Relaxed structures from a DFT study of Mo on Zr's site in PbZrO3 (Pbam)

They can include metastable forms and reference structures, such as a clean host or a free molecule. Learned potentials proposed many of the starting structures, and made any amorphous part.

A periodic cell (MoO48Pb16Zr15, net moment 2 μB), relaxed in HSE06:
80
Lattice="-5.9157 0 8.2202 5.9157 0 8.2202 0 11.8259 0" pbc="T T T"
O 0.199 2.94 1.827
O -0.179 8.995 1.817
Mo 1.464 4.411 2.055
Zr -1.37 7.321 2.052
O 0.001 5.885 2.17
O 0.027 0.046 2.409
O 1.564 4.204 4.047
Pb 1.8 7.28 4.044
O -1.314 1.846 4.107
Pb -1.802 4.413 4.05
O -1.629 7.697 4.109
O 1.315 10.015 4.106
Pb -1.094 10.312 4.131
Pb 1.118 1.459 4.151
O 0 0.007 5.786
O -2.986 5.929 5.844
O 2.921 5.928 5.783
O -2.971 0.017 6.031
O 2.937 0.026 6.028
O -0.019 5.9 6.061
Zr -1.553 1.466 6.161
Zr 4.373 1.459 6.17
Zr 1.41 4.457 6.157
Zr -1.42 7.365 6.171
Zr -4.365 10.359 6.166
Zr 1.556 10.352 6.16
O 3.171 3.12 6.292
O 0.206 2.812 6.363
O -2.765 3.095 6.397
O -3.131 8.754 6.393
O 2.799 8.763 6.428
O -0.193 9.008 6.371
O -1.185 1.186 8.216
O 4.728 1.261 8.229
Pb 1.154 1.556 8.219
Pb 4.165 4.37 8.25
O 1.778 4.689 8.209
O -1.781 7.074 8.222
O 4.144 7.055 8.21
Pb -4.136 7.443 8.239
Pb 1.809 7.467 8.241
Pb 4.76 10.229 8.215
Pb -1.166 10.266 8.229
O -4.726 10.659 8.219
O 1.178 10.655 8.216
Pb -4.734 1.596 8.251
Pb -1.819 4.373 8.262
O -4.192 4.709 8.276
O 0.168 2.829 10.044
O -3.143 8.735 10.036
O 2.787 8.748 10.04
O -0.179 8.979 10.045
O -2.831 3.043 10.09
O 3.16 3.11 10.103
Zr -1.546 1.461 10.283
Zr 4.368 1.454 10.285
Zr 1.404 4.449 10.276
Zr -1.413 7.369 10.277
Zr -4.362 10.364 10.276
Zr 1.559 10.366 10.278
O 2.961 0.017 10.39
O -0.016 5.897 10.388
O -2.929 11.796 10.418
O -3.017 5.885 10.565
O 2.942 5.922 10.611
O -0.008 11.812 10.632
O -1.301 1.811 12.331
O 1.614 4.118 12.335
Pb 1.866 7.388 12.312
O -1.659 7.676 12.313
O 1.333 10.018 12.325
Pb -1.11 10.379 12.308
Pb 1.115 1.494 12.374
Pb -1.852 4.394 12.363
O -0.024 11.805 14.017
O -0.048 5.866 14.256
Zr 1.423 4.463 14.381
Zr -1.425 7.365 14.362
O 0.223 2.799 14.584
O -0.172 8.967 14.621

A periodic cell (MoO48Pb16Zr15, charge -1, net moment 3 μB), relaxed in HSE06:
80
Lattice="-5.9157 0 8.2202 5.9157 0 8.2202 0 11.8259 0" pbc="T T T"
O 0.152 2.807 1.837
O -0.171 8.991 1.808
Zr -1.37 7.334 2.059
O 0.001 5.919 2.198
O -0.002 11.82 2.421
Pb 1.793 7.269 4.045
Pb 1.101 1.552 4.066
O -1.327 1.826 4.113
O 1.576 4.146 4.138
Pb -1.804 4.425 4.056
O -1.632 7.712 4.112
O 1.319 9.997 4.106
Pb -1.099 10.364 4.116
O -2.974 5.922 5.807
O 2.925 5.941 5.802
O -0.008 11.819 5.79
O -2.964 0.003 6.018
O 2.946 0.012 6.026
O -0.022 5.901 6.058
Zr 1.551 10.361 6.148
Zr -1.546 1.456 6.163
Zr 4.368 1.455 6.167
Zr 1.403 4.449 6.169
Zr -1.42 7.371 6.167
Zr -4.366 10.358 6.174
O 3.169 3.111 6.343
O 0.195 2.806 6.399
O -2.761 3.084 6.374
O -3.141 8.742 6.397
O 2.8 8.771 6.435
O -0.183 8.994 6.39
O -1.186 1.165 8.22
O 4.716 1.198 8.209
Pb 1.159 1.548 8.222
Pb -1.855 4.365 8.241
O -4.186 4.691 8.186
O 1.795 4.717 8.226
O -1.776 7.082 8.22
O 4.149 7.056 8.213
Pb 1.814 7.47 8.226
Pb -1.162 10.257 8.228
Pb 4.76 10.252 8.221
O -4.723 10.654 8.22
O 1.18 10.657 8.216
Pb -4.744 1.663 8.27
Pb 4.167 4.375 8.259
Pb -4.131 7.422 8.261
O 0.17 2.829 10.035
O -3.138 8.744 10.029
O 2.779 8.743 10.041
O -0.185 8.999 10.047
O -2.816 3.037 10.081
O 3.147 3.1 10.076
Zr -1.543 1.458 10.28
Zr 4.389 1.475 10.267
Mo -4.432 4.438 10.278
Zr 1.404 4.449 10.275
Zr -1.409 7.368 10.287
Zr -4.364 10.363 10.277
Zr 1.563 10.372 10.278
O 2.965 0.003 10.396
O 0.006 5.917 10.399
O -2.938 11.803 10.42
O -2.97 5.94 10.602
O 2.954 5.913 10.624
O 0.001 11.818 10.636
O -1.314 1.804 12.328
O 1.632 4.095 12.316
Pb 1.865 7.393 12.309
O -1.641 7.715 12.323
O 1.332 10.015 12.328
Pb -1.108 10.37 12.305
Pb 1.119 1.484 12.379
Pb -1.902 4.396 12.351
O -0.018 11.804 14.007
O -0.038 5.887 14.235
Zr 1.414 4.467 14.368
Zr -1.425 7.375 14.363
O 0.205 2.803 14.572
O -0.174 8.981 14.623

A periodic cell (MoO48Pb16Zr15, charge -2, net moment 2 μB), relaxed in HSE06 with forces of up to 0.14 eV/Å left:
80
Lattice="-5.9157 0 8.2202 5.9157 0 8.2202 0 11.8259 0" pbc="T T T"
O -0.135 8.944 1.79
O 0.223 2.754 1.884
Mo 1.533 4.41 2.143
Zr -1.392 7.331 2.062
O -0.043 5.845 2.192
O -0.03 11.81 2.415
Pb 1.126 1.608 3.947
Pb -1.517 4.399 3.942
O -1.296 1.864 4.121
Pb 1.825 7.38 4.139
O -1.604 7.659 4.109
O 1.311 9.997 4.111
O 0.945 4.162 4.194
Pb -1.09 10.334 4.204
O 2.966 5.861 5.741
O 0.049 0.036 5.791
O -2.907 5.883 5.916
O 3.053 11.747 6.034
O -2.894 11.765 6.011
Zr -1.521 1.45 6.157
Zr 4.38 1.482 6.151
Zr 1.388 4.451 6.158
O 0.088 6.038 6.199
Zr -1.422 7.371 6.195
Zr -4.356 10.36 6.183
Zr 1.567 10.375 6.166
O 3.053 3.038 6.262
O -3.192 8.71 6.253
O 2.723 8.685 6.344
O -0.243 9.079 6.328
O -2.84 2.992 6.457
O 0.083 2.892 6.567
O -1.155 1.073 8.211
O 4.66 1.222 8.21
Pb 1.17 1.586 8.214
Pb -4.686 1.712 8.242
Pb -1.82 4.321 8.179
Pb 4.153 4.37 8.238
O -4.153 4.695 8.246
O 1.832 4.718 8.231
O 4.136 7.058 8.199
O -1.754 7.269 8.225
Pb -1.173 10.218 8.241
Pb 4.758 10.235 8.235
O -4.735 10.627 8.209
O 1.197 10.619 8.216
Pb 1.771 7.407 8.283
Pb -4.137 7.233 8.416
O -2.791 2.961 9.877
O 0.214 2.803 10.026
O -0.136 8.99 10.046
O 3.203 3.133 10.098
O -3.082 8.82 10.112
O 2.838 8.782 10.053
Zr -1.528 1.402 10.24
Zr 4.377 1.442 10.25
Zr 1.425 4.479 10.318
O 0.002 5.923 10.286
Zr -1.398 7.388 10.293
Zr -4.37 10.344 10.272
Zr 1.563 10.344 10.286
O -2.986 0.013 10.403
O 2.92 0.043 10.436
O -3.046 6.069 10.448
O 2.927 5.956 10.537
O 0.013 11.813 10.634
Pb -1.942 4.352 12.171
Pb 1.106 1.494 12.281
O -1.323 1.813 12.293
O 1.55 4.143 12.336
O -1.618 7.704 12.333
O 1.313 10.002 12.331
Pb 1.89 7.419 12.448
Pb -1.108 10.335 12.416
O 0.03 0.033 13.988
Zr 1.43 4.466 14.353
O 0.111 6.026 14.364
Zr -1.416 7.339 14.371
O 0.14 2.868 14.638
O -0.274 9.058 14.559

A periodic cell (MoO48Pb16Zr15, charge -3, net moment 3 μB), relaxed in HSE06 with forces of up to 0.15 eV/Å left:
80
Lattice="-5.9157 0 8.2202 5.9157 0 8.2202 0 11.8259 0" pbc="T T T"
O -0.169 9.024 1.863
Mo 1.432 4.374 2.033
Zr -1.347 7.363 2.039
O 0.203 2.712 2.15
O -0.007 5.899 2.175
O -0.03 11.785 2.373
Pb 1.167 1.634 4.022
Pb -1.796 4.477 3.969
Pb 1.89 7.341 3.952
Pb -1.061 10.405 4.041
O -1.456 1.691 4.134
O 1.733 4.184 4.108
O -1.548 7.739 4.067
O 1.32 10.044 4.106
O -2.897 5.92 5.625
O 2.986 5.926 5.855
O -0.03 11.774 5.856
O 0.015 5.915 5.998
O -2.955 0.002 6.118
O 2.951 0.039 6.094
Zr -1.372 7.416 6.12
Zr 1.563 10.39 6.128
Zr -1.522 1.447 6.162
O 0.263 2.769 6.225
Zr -4.412 4.449 6.216
Zr 1.414 4.476 6.183
O -3.094 8.721 6.226
Zr -4.319 10.332 6.182
O 3.229 3.147 6.27
O 2.835 8.789 6.424
O -0.104 8.978 6.393
O -2.791 3.057 6.469
O -1.087 1.163 8.214
O 4.724 1.444 8.207
Pb 1.2 1.543 8.182
O -5.034 4.067 8.218
Pb 4.286 4.331 8.222
Pb -1.889 4.536 8.233
O 1.707 4.627 8.215
O 4.202 7.123 8.209
O -1.627 7.246 8.204
Pb 1.854 7.532 8.205
Pb 4.83 10.223 8.194
Pb -1.12 10.261 8.208
O -4.685 10.57 8.215
O 1.197 10.681 8.206
Pb -4.697 1.778 8.259
Pb -4.041 6.938 8.296
O -2.855 3.015 10.009
O 2.81 8.776 10.004
O -0.092 8.971 10.018
O 3.2 3.129 10.104
Zr -1.531 1.464 10.244
O 0.26 2.748 10.206
Zr 1.412 4.455 10.248
O -3.032 8.791 10.247
Zr -4.316 10.339 10.243
O -2.97 0.024 10.346
O 2.95 0.021 10.306
Zr 4.388 1.459 10.284
Zr -1.345 7.404 10.277
Zr 1.56 10.389 10.279
O 0.056 5.934 10.452
O -2.988 5.984 10.47
O 2.977 5.923 10.6
O -0.064 11.744 10.57
O -1.424 1.728 12.289
O 1.708 4.083 12.317
O -1.575 7.64 12.336
O 1.336 10.067 12.318
Pb -1.061 10.437 12.335
Pb 1.188 1.673 12.35
Pb -1.878 4.362 12.416
Pb 1.89 7.394 12.358
O -0.051 11.753 14.073
O 0.247 2.747 14.254
O 0.098 5.948 14.304
Zr -1.494 1.453 14.359
Zr -1.37 7.37 14.368
O -0.162 8.996 14.577

A periodic cell (MoO48Pb16Zr15, charge -4, net moment 2 μB), relaxed in HSE06:
80
Lattice="-5.9157 0 8.2202 5.9157 0 8.2202 0 11.8259 0" pbc="T T T"
O -0.082 2.972 1.555
O -0.125 8.922 1.832
O 0.019 5.956 2.018
Zr -1.406 7.355 2.022
Zr -1.496 1.45 2.079
Mo 1.422 4.438 2.067
O -0.12 11.675 2.241
Pb 1.641 2.251 3.905
O -1.437 1.773 4.089
Pb -1.653 4.49 4.077
O -1.538 7.518 4.137
O 1.273 10.041 4.102
Pb -1.052 10.44 4.119
O 0.796 4.588 4.178
Pb 1.597 7.098 4.188
O 3.006 5.845 5.753
O -2.815 5.751 5.924
O -0.066 11.694 5.92
O -2.93 11.775 6.009
Zr -1.464 1.427 6.126
Zr 1.569 10.333 6.14
O 3.071 11.691 6.087
Zr 4.349 1.442 6.185
Zr 1.496 4.403 6.186
Zr -1.428 7.348 6.223
O 2.702 8.644 6.237
Zr -4.354 10.356 6.2
O 0.192 6.102 6.292
O -3.171 8.68 6.256
O -2.838 2.949 6.448
O -0.193 8.968 6.41
O 0.125 2.885 6.502
O 3.081 2.937 6.821
O 4.731 1.039 8.186
O -1.192 1.096 8.202
Pb -4.723 1.724 8.216
Pb -1.803 4.278 8.157
O -4.131 4.645 8.228
O 1.739 4.828 8.241
O 4.086 7.215 8.202
Pb 1.637 7.289 8.166
Pb -1.132 10.278 8.163
O 1.251 10.53 8.22
O -4.69 10.556 8.218
Pb 1.325 1.625 8.251
O -1.819 7.151 8.258
Pb 4.78 10.361 8.343
Pb 4.242 4.319 8.386
Pb -4.187 7.31 8.419
O -2.742 2.986 9.922
O 0.18 2.841 9.973
O 3.026 2.975 9.96
O -3.134 8.742 10.094
O -0.207 9.016 10.055
Zr -1.466 1.394 10.204
Zr 1.399 4.477 10.306
O 0.117 6.058 10.261
Zr -1.43 7.383 10.332
O 2.768 8.697 10.303
Zr 1.543 10.347 10.264
Zr -4.337 10.37 10.308
O -2.897 11.782 10.37
O 2.947 11.806 10.37
O 0.074 0.005 10.609
O 3.029 5.812 10.562
O -3.01 5.92 10.635
Pb -1.898 4.292 12.23
O -1.266 1.749 12.317
O 1.542 4.121 12.34
Pb 1.885 7.539 12.296
O -1.475 7.727 12.34
O 1.281 9.983 12.342
Pb 1.138 1.442 12.36
Pb -1.111 10.247 12.442
O 0.066 0.038 14.032
Zr 1.422 4.483 14.362
O 0.112 6.021 14.417
Zr -1.426 7.376 14.385
O -0.263 9.074 14.538
O 0.115 2.872 14.644

A periodic cell (MoO48Pb16Zr15, charge -2, net moment 4 μB), relaxed in HSE06:
80
Lattice="-5.9157 0 8.2202 5.9157 0 8.2202 0 11.8259 0" pbc="T T T"
O 0.143 2.798 1.822
O -0.176 8.999 1.814
Zr -1.406 7.36 2.046
Mo 1.441 4.461 2.056
O -0.064 5.896 2.131
O -0.014 11.824 2.424
Pb 1.113 1.63 3.962
Pb -1.509 4.441 3.967
O -1.302 1.875 4.107
O 1.046 4.196 4.101
Pb 1.839 7.337 4.112
O -1.606 7.664 4.116
O 1.299 10.003 4.104
Pb -1.087 10.354 4.169
O 0.007 0.006 5.794
O 2.946 5.94 5.836
O -2.933 5.91 5.865
O -2.919 11.799 5.999
O 3.012 11.777 6.041
Zr 1.48 4.421 6.098
O 0.051 5.952 6.143
Zr 4.379 1.445 6.183
Zr -1.518 1.462 6.166
Zr -1.398 7.342 6.175
Zr -4.353 10.368 6.174
Zr 1.562 10.357 6.157
O -3.173 8.715 6.323
O 2.764 8.737 6.313
O -2.792 3.044 6.432
O -0.218 9.027 6.364
O 0.167 2.836 6.465
O 3.075 2.979 6.537
O 4.729 1.136 8.227
O -1.219 1.166 8.225
Pb 1.196 1.621 8.209
Pb -1.816 4.328 8.23
O -4.113 4.736 8.208
O 1.8 4.761 8.224
O -1.789 7.14 8.219
O 4.139 7.148 8.203
Pb -4.138 7.327 8.239
Pb 1.759 7.324 8.238
Pb -1.157 10.246 8.216
Pb 4.754 10.232 8.217
O -4.73 10.631 8.211
O 1.187 10.617 8.214
Pb -4.746 1.667 8.251
Pb 4.136 4.339 8.274
O 0.18 2.837 10.014
O 3.139 3.076 10.05
O -2.801 3.061 10.132
O 2.77 8.743 10.105
O -3.137 8.754 10.069
O -0.214 9.03 10.055
O 0.094 6.035 10.225
Zr -1.536 1.424 10.266
Zr 4.363 1.431 10.266
Zr 1.405 4.48 10.313
Zr -1.422 7.371 10.28
Zr -4.373 10.345 10.275
Zr 1.541 10.338 10.272
O -2.972 0.005 10.405
O 2.933 0.002 10.428
O 0.004 0.02 10.635
O -2.979 5.944 10.599
O 2.96 5.919 10.568
Pb -1.81 4.305 12.21
Pb 1.112 1.464 12.309
O -1.29 1.816 12.342
O 1.575 4.128 12.325
O -1.614 7.717 12.323
O 1.297 10.014 12.331
Pb 1.895 7.395 12.377
Pb -1.112 10.29 12.392
O 0.031 0.019 14.026
Zr 1.456 4.454 14.344
O 0.069 5.971 14.335
Zr -1.416 7.347 14.375
O 0.156 2.856 14.648
O -0.227 9.039 14.564

A periodic cell (MoO48Pb16Zr15, charge -2, net moment 2 μB), relaxed in HSE06 with forces of up to 0.10 eV/Å left:
80
Lattice="-5.9157 0 8.2202 5.9157 0 8.2202 0 11.8259 0" pbc="T T T"
O 0.167 2.786 1.837
O -0.169 8.986 1.816
Mo 1.473 4.441 2.099
Zr -1.389 7.339 2.051
O -0.035 5.886 2.166
O -0.013 -0.001 2.432
Pb 1.105 1.615 3.973
Pb -1.508 4.43 4.003
O -1.301 1.866 4.11
O 0.942 4.18 4.147
Pb 1.842 7.352 4.096
O -1.602 7.661 4.118
O 1.303 9.999 4.103
Pb -1.087 10.357 4.158
O 0.01 0.006 5.793
O 2.925 5.936 5.822
O -2.947 5.919 5.893
O -2.927 11.798 6.002
O 3.008 11.785 6.037
Zr 1.445 4.438 6.116
Zr -1.522 1.453 6.169
Zr 4.373 1.457 6.165
O 0.025 5.951 6.19
Zr -1.408 7.357 6.18
Zr -4.36 10.366 6.175
Zr 1.568 10.358 6.158
O -3.17 8.728 6.338
O 2.776 8.746 6.318
O -2.8 3.038 6.41
O -0.207 9.024 6.365
O 0.144 2.845 6.502
O 3.06 3.003 6.461
O -1.21 1.136 8.219
O 4.714 1.157 8.22
Pb 1.2 1.614 8.205
Pb -4.743 1.667 8.247
Pb -1.812 4.338 8.199
O -4.118 4.709 8.232
O 1.799 4.759 8.225
O 4.146 7.134 8.208
O -1.781 7.168 8.224
Pb -1.153 10.243 8.21
Pb 4.75 10.223 8.216
O -4.735 10.634 8.213
O 1.198 10.614 8.217
Pb 4.138 4.338 8.256
Pb -4.125 7.319 8.255
Pb 1.759 7.323 8.256
O 0.188 2.836 10.001
O 3.143 3.079 10.044
O -2.774 3.047 10.063
O 2.78 8.742 10.118
O -3.126 8.769 10.083
O -0.205 9.037 10.062
O 0.119 6.05 10.216
Zr -1.526 1.412 10.253
Zr 4.369 1.437 10.261
Zr 1.416 4.476 10.315
Zr -1.407 7.377 10.279
Zr -4.368 10.349 10.272
Zr 1.551 10.344 10.276
O -2.968 0.001 10.404
O 2.942 0.006 10.43
O 0.014 0.014 10.643
O 2.966 5.92 10.567
O -2.978 5.973 10.556
Pb -1.837 4.313 12.113
Pb 1.115 1.467 12.32
O -1.299 1.825 12.326
O 1.554 4.136 12.331
O -1.605 7.71 12.322
O 1.299 10.005 12.334
Pb 1.899 7.388 12.359
Pb -1.106 10.296 12.385
O 0.028 0.028 14.016
O 0.056 5.967 14.347
Zr 1.442 4.46 14.355
Zr -1.423 7.341 14.374
O -0.229 9.031 14.573
O 0.15 2.858 14.651

A periodic cell (MoO48Pb16Zr15, charge -4), relaxed in HSE06 with forces of up to 0.17 eV/Å left:
80
Lattice="-5.9157 0 8.2202 5.9157 0 8.2202 0 11.8259 0" pbc="T T T"
O -0.105 8.875 1.793
O -0.462 5.608 1.96
O 0.204 2.873 2.098
O -0.092 11.738 2.27
Pb -1.594 4.481 3.711
Pb 1.588 6.963 3.75
Pb 1.258 1.925 3.93
O -1.386 1.681 4.129
O 1.619 4.268 4.072
O -1.472 7.572 4.093
O 1.237 10.116 4.11
Pb -1.103 10.512 4.13
O 2.992 5.919 5.812
O 0.042 5.945 6.028
O -3.032 5.985 5.967
O -0.187 11.652 5.979
O 2.942 0.003 6.1
O -3.036 0.125 6.056
O -2.901 8.931 6.115
Zr 1.559 10.377 6.121
Zr -1.557 1.546 6.165
Zr 4.357 1.479 6.168
O 0.22 2.782 6.218
O 3.061 3.028 6.154
Zr 1.422 4.473 6.207
Zr -1.42 7.379 6.181
Zr -4.306 10.373 6.195
O 2.869 8.84 6.477
O -2.868 3.08 6.557
O -0.029 8.88 6.553
O -5.044 4.243 8.137
Pb 1.708 7.559 8.118
Pb -1.1 10.337 8.095
O -1.138 1.242 8.215
O 4.703 1.454 8.223
Pb 1.173 1.569 8.205
O 1.65 4.61 8.224
O 4.186 7.094 8.185
Pb 4.873 10.25 8.165
O -4.628 10.577 8.227
O 1.224 10.753 8.203
Pb -4.718 1.911 8.255
Pb 4.429 4.55 8.306
O -1.702 7.137 8.262
Pb -1.928 4.54 8.489
Pb -4.214 7.13 8.495
O -0.048 8.97 9.904
O 2.819 8.806 9.996
Mo -4.339 4.674 10.125
O 0.245 2.754 10.188
O -2.812 3.055 10.23
O 3.234 3.206 10.214
O -3.135 8.659 10.206
O 2.9 0.101 10.335
Zr -1.544 1.444 10.273
Zr 4.396 1.466 10.276
Zr 1.404 4.471 10.26
Zr 4.396 7.436 10.261
Zr -1.332 7.462 10.328
Zr -4.344 10.342 10.272
Zr 1.525 10.42 10.272
O 0.089 5.981 10.438
O -2.976 11.816 10.353
O -0.064 11.751 10.534
O 2.85 5.979 10.684
O -2.634 5.81 10.802
O -1.347 1.607 12.311
O 1.572 4.107 12.338
O -1.289 7.817 12.34
O 1.285 10.067 12.314
Pb 1.115 1.621 12.389
Pb -1.787 4.388 12.443
Pb -1.08 10.428 12.437
Pb 1.722 7.344 12.452
O -0.071 11.739 14.136
O 0.004 5.932 14.181
O 0.203 2.72 14.311
Zr 1.462 4.463 14.345
Zr -1.43 7.402 14.325
O -0.148 9.018 14.598

A periodic cell (MoO48Pb16Zr15, charge -3, net moment 1 μB), relaxed in HSE06:
80
Lattice="-5.9157 0 8.2202 5.9157 0 8.2202 0 11.8259 0" pbc="T T T"
O -0.242 9.08 1.89
Zr -1.381 7.372 2.049
O 0.23 2.824 2.068
O 0.141 6.087 2.104
O 0.009 11.817 2.356
Pb 1.283 1.828 3.846
Pb -1.785 4.421 3.914
O 1.7 4.193 4.04
Pb 1.782 7.241 4.035
Pb -1.062 10.44 4.021
O -1.445 1.771 4.116
O -1.606 7.606 4.109
O 1.315 10.042 4.101
O 2.985 5.924 5.821
O -0.099 11.703 5.906
O -2.96 5.887 5.983
O 0.049 5.933 5.965
O 2.958 0.002 6.12
O -2.988 0.062 6.067
Zr -1.512 1.48 6.141
Zr 4.393 1.454 6.122
Zr 1.404 4.458 6.146
Zr 1.551 10.383 6.118
O 0.262 2.761 6.22
Zr -1.403 7.364 6.213
O -3.026 8.801 6.151
Zr -4.313 10.365 6.193
O 3.188 3.119 6.287
O 2.83 8.787 6.439
O -2.814 3.055 6.526
O -0.08 8.91 6.464
O -5.01 4.085 8.124
Pb -1.107 10.297 8.132
O -1.079 1.171 8.198
O 4.738 1.424 8.195
Pb 1.204 1.557 8.167
Pb -4.679 1.793 8.229
Pb 4.241 4.356 8.221
O 1.711 4.618 8.191
O 4.192 7.131 8.205
Pb 1.819 7.526 8.184
Pb 4.818 10.256 8.174
O -4.686 10.564 8.214
O 1.212 10.683 8.212
O -1.676 7.155 8.259
Pb -1.891 4.481 8.365
Pb -4.231 7.028 8.482
Mo -4.263 4.54 10.029
O -0.143 9.013 10.016
O -2.857 2.897 10.069
O 3.202 3.119 10.103
O 2.767 8.733 10.052
Zr -1.506 1.409 10.248
O 0.241 2.777 10.188
Zr 1.413 4.469 10.236
O -3.2 8.615 10.165
Zr -4.33 10.321 10.247
Zr 4.428 1.472 10.263
Zr -1.351 7.424 10.313
Zr 1.565 10.398 10.264
O -2.887 11.719 10.309
O 3.01 11.82 10.328
O 0.05 5.938 10.424
O 3.033 5.857 10.529
O 0.02 11.778 10.591
O -2.835 5.905 10.793
O -1.43 1.624 12.287
O 1.752 4.107 12.306
O -1.53 7.751 12.349
O 1.338 10.018 12.315
Pb 1.164 1.584 12.355
Pb -1.845 4.432 12.404
Pb 1.916 7.535 12.426
Pb -1.068 10.402 12.374
O -0.032 11.756 14.067
O 0.223 2.72 14.206
O 0.003 5.888 14.231
Zr 1.448 4.434 14.36
Zr -1.375 7.389 14.362
O -0.163 9.019 14.549

A periodic cell (MoO48Pb16Zr15, charge +2), relaxed in DD-RSH-CAM with forces of up to 0.12 eV/Å left:
80
Lattice="-5.9157 0 8.2202 5.9157 0 8.2202 0 11.8259 0" pbc="T T T"
O 0.358 3.09 1.916
O -0.191 8.948 1.92
O 0.112 5.798 1.985
Mo 1.381 4.593 2.099
O 0.044 0.059 2.186
O 1.594 4.439 3.882
O -1.28 1.756 4.078
O -1.689 7.518 4.117
O 1.303 10.074 4.113
Pb -1.829 4.125 4.173
Pb 1.808 7.682 4.229
Pb 1.12 1.518 4.302
Pb -1.126 10.225 4.351
O 0.017 0.008 5.844
O 3.105 3.052 5.933
O 2.97 0.017 6.072
O 0.242 2.796 6.118
O 2.922 5.915 6.137
O -3.002 5.965 6.114
O -2.889 11.811 6.1
Zr -1.533 1.472 6.189
Zr 4.395 1.46 6.194
O -2.748 3.094 6.152
Zr 1.462 4.472 6.21
O 0.029 5.887 6.157
Zr -1.398 7.249 6.177
O -3.196 8.747 6.16
O 2.717 8.736 6.173
O -0.259 9.023 6.181
Zr 1.566 10.437 6.197
Zr -4.353 10.468 6.168
O -1.23 1.558 8.219
O 4.682 1.573 8.239
Pb -4.769 1.82 8.243
O 1.678 4.222 8.204
O -1.701 7.542 8.214
O 4.249 7.528 8.178
Pb 1.849 7.579 8.172
Pb -1.162 10.022 8.23
Pb 4.795 10.006 8.2
O -4.662 10.247 8.197
O 1.224 10.269 8.206
O -4.233 4.287 8.29
Pb -4.105 7.653 8.269
Pb 1.142 1.765 8.362
Pb -1.847 4.281 8.46
Pb 4.084 4.339 8.5
O -3.067 5.747 10.093
O 3.034 5.837 10.075
O 0.244 2.841 10.218
O 3.224 3.084 10.238
O -0.085 5.87 10.232
O -3.206 8.672 10.201
O 2.774 8.732 10.155
O -0.209 8.968 10.181
Zr 4.338 1.305 10.286
Zr -1.572 1.351 10.271
O -2.735 3.09 10.271
Zr 1.393 4.547 10.321
Zr -1.417 7.395 10.301
Zr 4.353 7.468 10.319
Zr -4.408 10.403 10.29
Zr 1.49 10.377 10.301
O -2.945 11.77 10.295
O 2.919 11.811 10.309
O 0.043 0.044 10.416
Pb 1.096 1.585 12.27
O -1.238 1.736 12.306
Pb -1.761 4.094 12.318
O 1.674 4.305 12.328
O -1.74 7.519 12.311
O 1.293 10.102 12.333
Pb -1.11 10.244 12.537
Pb 1.781 7.555 12.658
O -0.027 11.806 14.153
O 0.046 5.919 14.302
O 0.216 2.817 14.441
Zr 1.444 4.478 14.408
Zr -1.421 7.247 14.363
O -0.229 8.983 14.364

A periodic cell (MoO48Pb16Zr15, charge +1, net moment 1 μB), relaxed in DD-RSH-CAM with forces of up to 0.11 eV/Å left:
80
Lattice="-5.9157 0 8.2202 5.9157 0 8.2202 0 11.8259 0" pbc="T T T"
O 0.351 3.123 1.893
O -0.205 8.997 1.893
O 0.113 5.896 2.123
Zr -1.331 7.282 2.06
O 0.045 0.111 2.291
Pb -1.828 4.244 3.968
O 1.652 4.329 4.047
O -1.328 1.804 4.093
O -1.622 7.671 4.094
O 1.273 10.061 4.108
Pb 1.072 1.431 4.229
Pb 1.851 7.499 4.247
Pb -1.114 10.125 4.221
O 0.011 0.04 5.842
O -2.965 5.937 5.936
O 2.912 0.026 6.043
O 2.956 5.921 5.981
O -2.995 0.021 6.124
Zr 1.398 4.497 6.144
O 0.041 5.959 6.115
Zr -1.579 1.442 6.169
Zr 4.351 1.413 6.156
O 3.183 3.118 6.205
Zr -1.436 7.305 6.174
O -0.261 9.052 6.243
Zr -4.377 10.35 6.165
Zr 1.531 10.381 6.181
O 0.212 2.822 6.277
O 2.714 8.719 6.265
O -3.141 8.763 6.292
O -2.786 3.062 6.376
Pb -4.771 1.562 8.075
O -1.207 1.343 8.224
O 4.691 1.51 8.233
Pb 1.095 1.707 8.214
Pb 4.109 4.183 8.224
O 1.743 4.439 8.215
O -4.193 4.642 8.245
O -1.738 7.283 8.222
O 4.213 7.354 8.224
Pb -1.171 10.145 8.235
Pb 4.79 10.051 8.22
O 1.172 10.449 8.215
O -4.733 10.518 8.221
Pb -1.866 4.293 8.285
Pb -4.081 7.473 8.272
Pb 1.885 7.514 8.263
O 0.206 2.817 10.141
O -2.804 3.106 10.13
O -3.167 8.73 10.12
O -0.22 8.976 10.132
O 3.255 3.12 10.188
O 2.736 8.728 10.154
O 2.906 0.006 10.335
Zr 4.329 1.323 10.289
Zr -1.573 1.424 10.28
Mo -4.431 4.48 10.28
Zr 1.399 4.485 10.276
O -3 5.818 10.35
O 0.017 5.924 10.343
Zr -1.419 7.346 10.292
Zr -4.382 10.383 10.278
Zr 1.515 10.364 10.278
O -2.949 11.801 10.383
O 2.982 5.921 10.469
O -0.062 11.788 10.575
O -1.321 1.782 12.329
O 1.688 4.149 12.319
Pb 1.906 7.474 12.261
O -1.698 7.588 12.323
O 1.278 10.057 12.33
Pb -1.086 10.336 12.298
Pb 1.063 1.601 12.357
Pb -1.876 4.285 12.432
O -0.024 0.019 14.136
O -0.004 5.881 14.267
Zr 1.453 4.494 14.385
Zr -1.381 7.308 14.367
O 0.241 2.804 14.487
O -0.204 8.987 14.551
